Lattice constant a: theory against experiment

L12 TaIr3
- calculated, r2SCAN: 3.898 Å
- calculated, PBEsol: 3.885 Å
- calculated, PBE: 3.923 Å
- lab: 3.886 Å (diffraction)
- lab: 3.889 Å (diffraction)

BaFe2P2 (I4/mmm)
- calculated, PBEsol: 3.774 Å
- lab: 3.84 Å
- lab: 3.844 Å (single crystal, single-crystal X-ray diffraction)

LaMn2Ge2 (I4/mmm)
- calculated, PBEsol: 4.001 Å
- calculated, PBE: 4.056 Å
- lab: 4.198 Å (ThCr2Si2 type, powder, X-ray diffraction)

layered LiCoO2 (R-3m)
- calculated, PBE0: 2.797 Å
- calculated, PBE: 2.848 Å
- calculated, rev-vdW-DF2: 2.833 Å
- calculated, HSE06: 2.796 Å
- calculated, revPBE: 2.869 Å
- calculated, revPBE+D3: 2.823 Å
- calculated, r2SCAN0: 2.781 Å
- calculated, PBEsol: 2.815 Å
- lab: 2.814 Å (α-NaFeO2 type)